First-principles data

Within r2SCANh, rock salt lithium fluoride (remark: of the electrons alone, at long wavelengths) is found to have an index of refraction of 1.40 and a refractive index anisotropy (Δn) of 0.000. Experiment gives LiF (Fm-3m) a refractive index of 1.392 (single crystal, average index). Within r2SCAN with independent particles and HSE06's gap, at long wavelengths, rock-salt LiBr [Fm-3m] (on the r2SCAN structure) is found to have an index of refraction of 1.82 and a refractive index anisotropy (Δn) of 0.000. When it is measured, the refractive index is 1.784 (at 589.3 nm).